Simulation summary

## InPd<sub>7</sub>Sb<sub>2</sub> in I4/mmm, tetragonal
optB88-vdW results
remark: doubtful: it includes the strain energy of another functional's geometry
formation energy from the elements: -0.26 eV/atom

## Al<sub>4</sub>Mo in Cm, monoclinic, Ga<sub>Al</sub> defect (site 6 of 7), substitution level 1/24
MACE-MPA-0 (machine-learned potential) results
substitution energy: 0.07 eV

## Au<sub>3</sub>Hf<sub>3</sub>Ir<sub>2</sub> in P-62m, hexagonal, Pd<sub>Au</sub> defect, substitution level 1/9
r2SCAN results
substitution energy: -0.23 eV

## LuVO4 in P2/c, (001) surface, 7.6 Å film
HISS results
calculated lowest direct bandgap: 4.702 eV
measured: bulk LuVO4 (I41/amd): band gap 3.76 eV (optical absorption)

## AuBa<sub>2</sub>P in Fm-3m, cubic
MS1 results
harmonic average of the effective mass of holes over crystal directions: 0.255 m₀

## MgPtSn in F-43m, neutral Mg vacancy, 24-atom cell
r2SCAN results
density of electronic states g(E) within roughly 0.4 eV on either side of the Fermi level: 0.441 states/eV per atom

## Ag2SeO4 in Fddd, (001) surface, 15.7 Å film
HISS results
calculated VBM–CBM gap: 3.40 eV

## MnCo2Ru3 in Amm2
SevenNet-l3i5 (machine-learned potential) results
aggregate shear-wave velocity V<sub>S</sub>: 2.782 km s⁻¹
Debye temperature derived from elastic moduli: 396.9 K

## La<sub>4</sub>Mg<sub>3</sub>Sn<sub>4</sub>Zn in C2/m, monoclinic
PET-OMat-S (machine-learned potential) results
aggregate shear-wave velocity V<sub>S</sub>: 2.345 km s⁻¹
Debye temperature derived from elastic moduli: 253.7 K

## C<sub>6</sub>Si<sub>5</sub>Ti in R3, rhombohedral, v<sub>Si</sub><sup>0</sup> defect (site 1 of 3), 48-atom supercell, elemental reference states
PBEsol results
formation energy: 8.09 eV

## Br<sub>3</sub>CsIn in P-1, triclinic, Se<sub>Br</sub> defect (site 1 of 3), substitution level 1/18
B1WC results
remark: doubtful
calculated largest gap near E<sub>F</sub>: 1.379 eV

## O<sub>6</sub>Ta<sub>3</sub>W in R3, rhombohedral, Mo<sub>Ta</sub> defect (site 3 of 3), substitution level 1/12
r²SCAN+rVV10+SOC results
remark: doubtful: the cells may differ in a second way, such as a distortion that only some of them made, so their differences needn't come from the stated change
substitution energy: -0.46 eV

## CoMoNi<sub>2</sub>Si<sub>5</sub> in I-4m2, tetragonal
LDA results
density of electronic states g(E) within roughly 0.2 eV on either side of the Fermi level: 0.429 states/eV per atom

## CaBiO3 in C2/c, neutral O vacancy (site 2 of 3), 40-atom cell
r²SCAN+D3(BJ)-ATM results
calculated largest gap near E<sub>F</sub>: 1.105 eV
calculated energy gap between occupied and unoccupied states: 1.105 eV

## TiVC2 in P63/mmc, (11-20) surface, 7.4 Å film
WC results
magnetic moment per atom: 0.13 μ_B/atom

## Al<sub>2</sub>Au<sub>3</sub> in Pnma, orthorhombic, Cu<sub>Au</sub> defect (next to 6 Al and 4 Au), substitution level 1/24
r²SCAN+SOC results
remark: doubtful: it includes the strain energy of another functional's geometry
substitution energy: 0.67 eV

## MgZnGa in C2/m, neutral Ar interstitial, 24-atom cell
r2SCAN results
largest displacement magnitude among host-lattice atoms: 1.187 Å

## Hf<sub>4</sub>NiPtSi<sub>6</sub> in Fmm2, orthorhombic
PBEsol results
density of electronic states g(E) within roughly 0.4 eV on either side of the Fermi level: 0.298 states/eV per atom
mixing enthalpy with respect to Fmmm Hf<sub>2</sub>NiSi<sub>3</sub> and Fmmm Hf<sub>2</sub>PtSi<sub>3</sub>: 2.044 meV atom⁻¹

## CoCuMo<sub>2</sub>Nb<sub>2</sub>Ti<sub>2</sub> in P-4m2, tetragonal
PBEsol results
density of electronic states g(E) within roughly 0.4 eV on either side of the Fermi level: 0.873 states/eV per atom
spin polarisation near the Fermi level: 1.71 %
highest spin magnetic moment among all atomic sites: 0.470 μB
mixing enthalpy with respect to F-43m TiNbMoCo and F-43m TiNbMoCu: 13.41 meV atom⁻¹

## F<sub>6</sub>MoSr in Fm-3m, cubic, v<sub>Mo</sub><sup>0</sup> defect, 32-atom simulation cell
PBEsol results
spin polarisation near the Fermi level: 96.39 %
total spin magnetic moment of the cell: 2 μB
highest spin magnetic moment among all atomic sites: 0.735 μB

## VRh5, (010) film, about 11 Å thick
TM results
density of electronic states g(E) within roughly 0.2 eV on either side of the Fermi level: 1.005 states/eV per atom

## Sb<sub>3</sub>ScSe<sub>4</sub>Te<sub>2</sub> in P1, triclinic, v<sub>Te</sub><sup>0</sup> defect (site 1 of 2), 30-atom supercell, elemental reference states
HSE06+D3(BJ) results
formation energy: 1.80 eV

## Pd<sub>3</sub>Te<sub>4</sub> in C2/m, monoclinic, I<sub>Te</sub> defect (4-fold site), substitution level 1/16
MACE-MPA-0 (machine-learned potential) results
substitution energy: 0.37 eV

## Fe<sub>4</sub>Ni<sub>5</sub>Pd<sub>4</sub>, (100)-oriented slab, ~9 Å thick, indexed on the ordered crystal's axes
HSE06 results
remark: doubtful: the cells may be in different spin or electronic states, so their differences needn't come from the stated change
density of electronic states g(E) within roughly 0.2 eV on either side of the Fermi level: 0.221 states/eV per atom
spin polarisation near the Fermi level: -35.96 %

## MgO<sub>4</sub>SnZn in Cm, monoclinic, S<sub>O</sub> defect (site 5 of 6), substitution level 1/16
HSE06 results
remark: doubtful: it includes the strain energy of another functional's geometry
substitution energy: 3.29 eV

## pyrite N<sub>2</sub>Pt
r2SCAN results
lattice constant a: 4.828 Å
measured: a = 4.804 Å (synchrotron X-ray diffraction)

## AgAl<sub>3</sub>Ba<sub>2</sub>Zn<sub>4</sub> in P-4m2, tetragonal, Ag<sub>i</sub><sup>0</sup> defect, 40-atom simulation cell
r2SCAN results
density of electronic states g(E) within roughly 0.4 eV on either side of the Fermi level: 0.437 states/eV per atom

## As<sub>9</sub>Cs<sub>2</sub>Mg<sub>12</sub>Rb in Cmmm, orthorhombic
HSE06 results
theoretical density: 3.397 g/cm^3
nearest-neighbor distance averaged over all atoms: 2.794 Å
lattice constant a: 6.314 Å
lattice parameter b: 18.94 Å
cell length c: 10.77 Å
avg. distance from Cs to its 20 NNs: 4.199 Å

## MoPt2Se2S3Te in P1
rev-vdW-DF2 results
mixing enthalpy with respect to Cm MoPt<sub>2</sub>Se<sub>5</sub>Te and Cm MoPt<sub>2</sub>S<sub>5</sub>Te: -1.406 meV atom⁻¹

## AlB2-type TiB2 in P6/mmm, Ca substituting for Ti, 1 in 8
r²SCAN+SOC results
substitution energy: 4.18 eV

## GeO<sub>8</sub>TiZr<sub>2</sub> in C222, orthorhombic
GW (G₀W₀@r²SCAN) results
calculated largest gap near E<sub>F</sub>: 4.870 eV
calculated energy gap between occupied and unoccupied states: 4.870 eV

## La5P4S in C2/m, As substituting for P (site 1 of 2), 1 in 12
r2SCAN results
lattice constant a: 7.396 Å
lattice parameter b: 21.38 Å
cell length c: 4.275 Å
average distance from the impurity site to the 6 nearest atoms: 3.056 Å
relative change in volume per atom: 0.465 %